Computed values

DFT (LDA) gives the (110) surface of chalcopyrite CuInSe2 (space group I-42d) (6.1 Å film) an ionization energy of 5.4 eV. In experiments on CuInSe2 (I-42d), the ionisation energy is 5.65 eV (single crystal, (011) face, photoelectron spectroscopy).